crystal & symmetry & theory & result & expt. \\
\hline
C$_{10}$H$_{5}$Cl$_{4}$NS$_{2}$ & P2$_{1}$ & r²SCAN+rVV10 shifted to the HSE06 gap & refractive index at 589 nm at 29° to the c axis 1.69; index of refraction for b-polarized light (589 nm) 1.99; index of refraction at 40° to the a-axis for a wavelength of 589 nm 2.17 & - \\
BaSn(PO$_{4}$)$_{2}$ & P$\bar{3}$ & HSE06 & computed energy band gap 5.96 eV & BaSn(PO4)2 (C2/m): optical gap 3.65 eV (UV absorption edge, UV-Vis absorption) \\
Ta$_{3}$CoGa$_{2}$C & Fd$\bar{3}$m & r2SCAN & avg. Bader charge (Ta) 1.21 e; avg. Bader charge (Co) -0.72 e; avg. Bader charge (Ga) -0.41 e; avg. Bader charge (C) -2.09 e & - \\
KCaYCl$_{6}$ & P$\bar{3}$1c & r²SCAN+rVV10 shifted to the HSE06 gap & absorption threshold for vertical transitions at α = 1 μm⁻¹ 6.80 eV; computed absorption onset energy minus bandgap 0.08 eV; absorption threshold for vertical transitions at α = 10 μm⁻¹ 6.90 eV; optical absorption coefficient for vertical transitions at a wavelength of 589 nm 0.00 per μm; ideal PCE at 0.5 μm absorber thickness (direct transitions only) 0.0 % & - \\
Ni$_{4}$RuPt$_{3}$ & C2/m & r2SCAN & stiffness matrix element C$_{46}$ 15.1 GPa & - \\
wadsleyite (Mg$_{2}$SiO$_{4}$) & Imma & r2SCAN & modulus of elasticity in shear 115 GPa; Young's modulus 282 GPa; Poisson's ratio ν 0.23; mass per unit volume 3.47 g cm⁻³; modulus of hydrostatic compression 171 GPa; universal elastic anisotropy (A$_{U}$) 0.14 & shear modulus 115 GPa (Brillouin scattering), density 3.49 g/cm³ (beta (modified spinel)), bulk modulus 174 GPa (β, 298 K); Mg2SiO4 (olivine, Pnma): Poisson's ratio 0.24 (single crystal, 298 K, Hill average from single-crystal elastic constants, ultrasonic pulse); Mg2SiO4 (orthorhombic, Pnma): Young's modulus 201 GPa (293 K, polycrystal average from single-crystal data) \\
La$_{2}$PtCu$_{4}$Ga$_{3}$ & P$\bar{4}$m2 & r2SCAN & N(E$_{F}$) 0.54 per eV per atom & - \\
KNaIrF6 & P312 & r2SCAN & cell volume per atom 17.0 Å³ per atom & - \\
CsCdNpI$_{6}$ & C2 & r²SCAN+U & Np magnetic moment 3.87 Bohr magnetons & - \\
Y4ScSe5 & I4/m & r2SCAN & K$_{0}$ 84 GPa & - \\
C$_{11}$H$_{10}$BrN$_{3}$O & P$\bar{1}$ & r²SCAN+rVV10 & Pugh ratio (K/G) 2.47; speed of longitudinal sound waves 3.45 km/s; transverse acoustic velocity 1.77 km/s; Debye sound velocity v$_{D}$ 1.98 km/s; Debye temperature θ$_{D}$ 274 K; glass limit of κ$_{lat}$ 0.84 W/(m K) & - \\
C$_{12}$H$_{16}$OSe$_{2}$ & P$\bar{1}$ & r²SCAN+rVV10 & cell volume per atom 9.4 Å³ per atom & - \\
BaPbBr$_{4}$ & P4/mmm & r²SCAN+rVV10 & computed lowest direct bandgap 3.15 eV; computed band gap with SOC 2.56 eV & - \\
TiVMn$_{2}$ & Fm$\bar{3}$m & r2SCAN & plasma frequency 4.93 eV; rms Fermi velocity ⟨v_F²⟩^(1/2) 4.29 ×10⁵ m/s; λ × ρ$_{0}$ 9.70 ×10⁻¹⁶ Ω m²; spin polarisation of the current -40 % & - \\
Sc2Mn4Co3C3 & C2/c & r2SCAN & N(E$_{F}$) 0.29 per eV per atom & - \\
Ra$_{2}$GaHP$_{4}$O$_{14}$ & P$\bar{1}$ & r2SCAN & avg. Bader charge (Ra) 1.75 e; avg. Bader charge (Ga) 2.12 e; avg. Bader charge (H) 0.68 e; avg. Bader charge (P) 3.87 e; avg. Bader charge (O) -1.56 e & - \\